scheelite-type CaMoO4 [I41/a] by r2SCAN meta-GGA => highest phonon at Γ with LO-TO splitting 916 cm⁻¹
InSb-I by r2SCAN meta-GGA => cohesive energy 2.72 eV per atom; vs experiment: cohesive energy 523 kJ/mol, or 2.71 eV per atom (enthalpy of atomization)
orthorhombic Cu2CdSiS4 [Pmn2_1, no. 31], structure from r2SCAN relaxation by HLE17 => computed band gap 1.81 eV; vs experiment: band gap 2.45 eV (orthorhombic)
KTiO(AsO4) [Pna21] by DFT (PBE) => lattice constant a 13.323 Å, lattice constant b 6.668 Å, lattice constant c 10.911 Å; vs experiment: a = 13.13, b = 6.581, c = 10.781 Å (diffraction, on the paper's own axes)
Mg3Al2Si3O12 garnet by revPBE => lattice constant a 11.650 Å; vs experiment: a = 11.459 Å (garnet, 298 K, X-ray diffraction)
rhombohedral NaInSe2 [R-3m, no. 166] by r2SCAN meta-GGA => lattice constant a 3.997 Å, lattice constant c 20.880 Å; vs experiment: a = 3.972, c = 20.89 Å (CsCl2I type)
α-SnSe [Pnma, no. 62] by RPBE => volume 31.3 Å³/atom; vs experiment: SnSe (Fm-3m): volume 27.27 Å³/atom (diffraction)
monoclinic CeWO4Cl [Pc, no. 7] by HSE06 hybrid DFT => computed least direct gap 3.07 eV
rocksalt SrS by PET-OMat (a learned potential that was trained on PBE), at its own relaxed structure and not DFT's => energy of formation -2.14 eV/atom; vs experiment: formation enthalpy -108.1 kcal/mol (NaCl type)
LuFe2O4 [R-3m] by r2SCAN0 => volume 12.0 Å³/atom; vs experiment: volume 12.34 Å³/atom (diffraction)
tetragonal Li2EuGeS4 [I-42m, no. 121] by optB88-vdW => lattice constant a 6.532 Å, lattice constant c 7.673 Å; vs experiment: a = 6.545, c = 7.696 Å (tetragonal, 173 K)
CdI2-type CoI2 by DFT (PBE) => energy of formation -0.01 eV/atom; vs experiment: formation enthalpy -88.7 kJ/mol (298 K)
ZrB12 [Fm-3m] by vdW-DF2 => elastic constant C33 423 GPa, elastic constant C44 242 GPa, elastic constant C66 242 GPa; vs experiment: C44 265 GPa (low-temperature measurement)
perovskite YFeO3 by DFT (PBE) => spin moment of Fe 3.54 μB
monoclinic Rb4Ge(P2S6)2 [C2/c, no. 15] by vdW-DF-cx => computed least direct gap 2.02 eV
CrB-type ScSi [Cmcm] by vdW-DF2 => volume 18.9 Å³/atom
γ-Ge3N4 [Fd-3m], on the r2SCAN structure by DD-r2SCANH with spin-orbit coupling => computed band gap 3.77 eV
trigonal Mg3Sb2 by r2SCAN0 => lattice constant a 4.556 Å, lattice constant c 7.201 Å; vs experiment: a = 4.582, c = 7.243 Å (La2O3 type, alpha form)
orthorhombic PrLuSe3 [Cmcm, no. 63] by rVV10 => lattice constant a 4.078 Å, lattice constant b 13.233 Å, lattice constant c 10.062 Å; vs experiment: a = 4.005, b = 12.996, c = 9.865 Å (single crystal, 193 K, single-crystal X-ray diffraction, on the paper's own axes)
spinel MnFe2O4 [Fd-3m, no. 227] by DFT (PBE) => isotropic shear modulus 50.5 GPa, isotropic Young's modulus 136 GPa, isotropic Poisson's ratio 0.351, elastic constant C11 197 GPa, elastic constant C12 129 GPa, elastic constant C13 129 GPa
tetragonal Mn3Ta2O8 [I4_1/a, no. 88] by r2SCAN+U => volume 12.0 Å³/atom; vs experiment: volume 11.81 Å³/atom (100 K, diffraction)
BiTaO4 [Pnna], on the r2SCAN structure by G0W0@r2SCAN, plus r2SCAN's shift by spin-orbit coupling => computed least direct gap 4.37 eV; vs experiment: BiTaO4 (P-1): band gap 3.06 eV (powder, UV-vis diffuse reflectance)
orthorhombic Li2GeO3 [Cmc2_1, no. 36] by r2SCANh => computed band gap 5.48 eV; vs experiment: optical gap 6.0 eV
orthorhombic Ni3B [Pnma, no. 62] by MACE-MPA-0 (a learned potential that was trained on PBE), at its own relaxed structure and not DFT's => volume 9.4 Å³/atom; vs experiment: volume 9.48 Å³/atom (293 K, diffraction)
inverse spinel NiFe2O4 [Imma, no. 74] by HSE06 hybrid DFT (remark: without LO-TO splitting) => top optical phonon 716 cm-1; vs experiment: NiFe2O4 (alloy, Fd-3m): highest zone-centre phonon 705 cm⁻¹ (295 K, polarized Raman)
monoclinic CdSiO3 by vdW-DF2 => energy of formation -2.29 eV/atom; vs experiment: formation enthalpy -1189 kJ/mol (monoclinic, 298 K)
zincblende ZnS by MS2 => energy of formation -0.81 eV/atom; vs experiment: formation enthalpy -49.2 kcal/mol (zinc blende, 298 K)
skutterudite IrAs3 by HSEsol => elastic constant C33 313 GPa, elastic constant C44 99.6 GPa, elastic constant C66 99.6 GPa
cubic Y3Ga5O12 [Ia-3d, no. 230] by BEEF-vdW => elastic constant C33 247 GPa, elastic constant C44 85.4 GPa, elastic constant C66 85.4 GPa; vs experiment: C44 95.5 GPa (garnet, single crystal, 300 K)
olivine-type Mg2GeSe4, structure from r2SCAN relaxation by r2SCAN0 => computed band gap 3.33 eV; vs experiment: band gap 2.02 eV (orthorhombic, single crystal)
monoclinic CaB3O3(OH)5·4H2O [P2_1/c, no. 14] by BLYP => computed band gap 4.98 eV
alpha-Cr2O3 by PBE+D3 => electronic permittivity 10.1; vs experiment: electronic permittivity 6.5 (from n squared)